First-principles data

Formula & Symmetry & System & Functional & Result & expt. \\
\hline
monoclinic InSe & C2/m & +2.25% shear strain between [010] and [100] & r²SCAN50 & calculated minimum vertical band gap 4.090 eV & unstrained InSe (rhombohedral, R3m): smallest direct gap 1.35 eV \\
monoclinic LaBrClI & Pm, monoclinic & - & LDA (VWN) & calculated minimum vertical band gap 2.481 eV & - \\
rhombohedral B$_2$AsSb & R3m, rhombohedral & ε = +3% along [1$\bar{1}$00], all other strain components zero & evGW0@r²SCAN & calculated minimum vertical band gap 1.807 eV & - \\
cubic Au$_3$NbTe$_4$ & P$\bar{4}$3m, cubic & biaxial ε$_∥$ = -2%, (110) plane & LDA & calculated minimum vertical band gap 1.216 eV & - \\
Hf2SnS6 & P-3m1 & - & M08-HX & calculated minimum vertical band gap 5.079 eV & - \\
orthorhombic YAl$_2$GaN$_4$ & Pmm2, orthorhombic & - & HSE06 & calculated minimum vertical band gap 3.650 eV & - \\
trigonal SnZn$_3$SSe$_3$ & P3m1, trigonal & - & DSH & calculated minimum vertical band gap 1.893 eV & - \\
Ca3AlGa2Si2NbO14 & C2 & +0.5% uniaxial strain along [100] & sX-LDA & calculated minimum vertical band gap 5.375 eV & - \\
monoclinic VNO & P2$_1$/c, monoclinic & in the unit cell of NbNO & mBJ & calculated minimum vertical band gap 0.927 eV & - \\
tetragonal Cd$_2$Zn$_2$SeTe$_3$ & P$\bar{4}$m2, tetragonal & - & PBE0 & calculated minimum vertical band gap 2.219 eV & - \\
orthorhombic PbGa$_2$S$_2$Se$_2$ & Cccm, orthorhombic & - & HSE12 & calculated minimum vertical band gap 3.364 eV; direction-averaged hole mass m$_h$ (harmonic mean) 0.530 m0; Hill-averaged shear modulus G$_H$ 20.85 GPa; isotropic Young's modulus in the Voigt–Reuss–Hill (VRH) scheme 53.02 GPa; Voigt-Reuss-Hill Poisson ratio ν$_{VRH}$ 0.271; longitudinal acoustic velocity (polycrystalline average) 3.516 km s⁻¹ & - \\
tetragonal CdHgZn$_2$Se$_4$ & P$\bar{4}$2m, tetragonal & under +3% shear between [110] and [001] & GGA-PBEsol & calculated minimum vertical band gap 0.283 eV & - \\
trigonal BaTiP$_2$S$_8$ & P$\bar{3}$, trigonal & - & r²SCAN+D3(BJ)-ATM & calculated minimum vertical band gap 1.103 eV & - \\
Cs2ZnGeTe4 & I-42m & on the lattice of Cs2ZnSnTe4 & HSE06 & calculated minimum vertical band gap 1.972 eV & - \\
orthorhombic Rb$_3$Na$_2$I$_5$ & Immm, orthorhombic & - & HSEsol & calculated minimum vertical band gap 4.219 eV & - \\
AgInSiTe4 & I-4 & - & r²SCAN+D3(BJ) & calculated minimum vertical band gap 1.506 eV & - \\
Ag2GaAlSe4 & I-4 & - & HSE06 & calculated minimum vertical band gap 1.853 eV & - \\
monoclinic AgHg$_2$InSe$_3$S & Cm, monoclinic & - & HSE06 & calculated minimum vertical band gap 0.512 eV; direction-averaged hole mass m$_h$ (harmonic mean) 0.160 m0 & - \\
tetragonal MgZnO$_2$ & P4/mmm, tetragonal & uniaxial strain ∥ [110]: +1% & GW (G₀W₀@r²SCAN) & calculated minimum vertical band gap 4.969 eV & MgZnO2 (alloy, P63mc): band gap 4.5 eV (film) \\
rhombohedral Rb$_2$K$_2$CdBi$_2$ & R$\bar{3}$m, rhombohedral & - & r²SCAN & calculated minimum vertical band gap 0.794 eV & - \\
trigonal CsTlTiF$_6$ & P312, trigonal & - & HSE06 & calculated minimum vertical band gap 5.305 eV & - \\
tetragonal Cu$_2$ZnBr$_4$ & P$\bar{4}$2m, tetragonal & - & DD-RSH-CAM & calculated minimum vertical band gap 4.527 eV & - \\
tetragonal CaWO$_4$ & I4$_1$/a, tetragonal & - & HISS & calculated minimum vertical band gap 6.707 eV & - \\
rhombohedral GaAlAs$_2$ & R3m, rhombohedral & - & HSE12s & calculated minimum vertical band gap 1.964 eV & - \\